Computed values

Crystal & Case & Theory & Volume per atom [Å^3/atom] & experiment \\
\hline
H-phase CSTi$_2$ & (0001) plane strained biaxially by +2% & RPBE & 13 & unstrained CSTi2 (P63/mmc): volume = 12.49 Å³/atom (diffraction) \\